AM05 gives Hf$_2$Ir in I4/mmm, No. 139 a volume of 18.2 Å³/atom.
HSE predicts that RuCuAl$_4$ in P4/mcc, No. 124 (remark: doubtful) has a calculated band gap of 0.00 eV.
HISS predicts that MgScAgNi in F$\bar{4}$3m, No. 216 has an elastic constant C44 of 35.85 GPa, a Poisson's ratio (Hill average) of 0.343, a longitudinal speed of sound in a polycrystal of 4.751 km/s, a transverse speed of sound in a polycrystal of 2.323 km/s and an elastic Debye temperature of 302.0 K.
PET-OMAD-S (machine-learned potential) gives W$_2$MoSi$_6$ in C222, No. 21 (remark: without LO-TO splitting) a top optical phonon of 410 cm-1.
r²SCAN gives Sc2TeSe in P-6m2 a resistivity times mean free path, ρλ (in the basal plane) of 27.00 10⁻¹⁶ Ω m² and a resistivity times mean free path, ρλ (along c) of 18.89 10⁻¹⁶ Ω m².
r²SCAN+rVV10 predicts that WO2F2 in Cmcm has a lowest optical phonon at the zone centre (negative if imaginary) of 55.50 cm⁻¹.
HSE gives Fe2Co in I4/mmm (at 8 GPa) a density of states within about 0.2 eV of the Fermi level of 0.254 states/eV per atom, a spin polarisation near the Fermi level of -12.00 % and a largest spin moment on one atom of 3.147 μB.
BLYP gives Hf$_2$VMo$_2$ in R$\bar{3}$m, No. 166 a volume of 18.2 Å³/atom.
HSE gives Na$_2$InScS$_4$ in P$\bar{3}$m1, No. 164 a lowest optical phonon at the zone centre (negative if imaginary) of 37.97 cm⁻¹.
r²SCAN predicts that K3TaS2Se2 in Fmm2 (on the lattice of Rb3TaS2Se2) has a static permittivity of 9.0.
LDA gives LuGaB$_2$O$_6$ in R$\bar{3}$, No. 148 a longitudinal speed of sound in a polycrystal of 7.155 km/s, a transverse speed of sound in a polycrystal of 3.776 km/s and an elastic Debye temperature of 590.3 K.
HSE gives BaCuAs$_2$ in Cmcm, No. 63 (lattice fixed to that of BaPdAs$_2$) a density of states within about 0.2 eV of the Fermi level of 0.213 states/eV per atom.
r²SCAN predicts that ZrAgIn in P63/mmc has a density of states within about 0.2 eV of the Fermi level of 0.744 states/eV per atom.
HSE gives CdHg$_3$Te$_4$ in I$\bar{4}$2m, No. 121 a volume of 35.3 Å³/atom.
GGA-PBEsol predicts that MgCdSe$_2$ in Cm, No. 8 has a volume of 27.2 Å³/atom.
PET-OMat-S+D3(BJ) (machine-learned potential) gives AlBr$_2$I in P$\bar{1}$, No. 2 (at 2 gigapascals) a volume of 29.3 Å³/atom.
PET-MAD-S 1.6 (machine-learned potential) gives zinc-blende AlSb (+1% [110] uniaxial strain) (remark: without LO-TO splitting) a top optical phonon of 306 cm-1. When unstrained AlSb (F-43m) is measured, the highest zone-centre phonon is 319 cm⁻¹ (infrared reststrahlen reflectivity).
PET-OMAD-S (machine-learned potential) gives Ru$_3$Mo$_3$Al$_2$ in R32, No. 155 an elastic constant C44 of 112.6 GPa, a Poisson's ratio (Hill average) of 0.318, a longitudinal speed of sound in a polycrystal of 6.220 km/s, a transverse speed of sound in a polycrystal of 3.212 km/s and an elastic Debye temperature of 441.0 K.
rVV10 predicts that La2SeF2Cl2 in R-3m has an elastic constant C13 of 21.23 GPa, an elastic constant C33 of 35.72 GPa, an elastic constant C44 of 16.34 GPa and a Poisson's ratio (Hill average) of 0.279.
r²SCAN+D3(BJ) predicts that CaZn$_3$S$_4$ in Amm2, No. 38 has a calculated smallest direct gap of 2.451 eV.
LAK gives Pd$_2$PtIn$_3$ in P$\bar{3}$m1, No. 164 an energy of formation of -0.53 eV/atom.
SevenNet-0 (machine-learned potential) gives Rb$_2$Ca$_2$SbBi in P4mm, No. 99 (+1.5% [100] uniaxial strain) an energy relative to the unstrained cell of 0.513 meV/atom and a uniaxial stress, positive in tension of 0.256 GPa.
PET-OMat-S (machine-learned potential) gives Cu$_4$Si in I$\bar{4}$2m, No. 121 (remark: without LO-TO splitting) a top optical phonon of 424 cm-1.
r²SCAN gives TlMgScI$_2$Br$_4$ in C2, No. 5 (remark: without LO-TO splitting) a top optical phonon of 269 cm-1.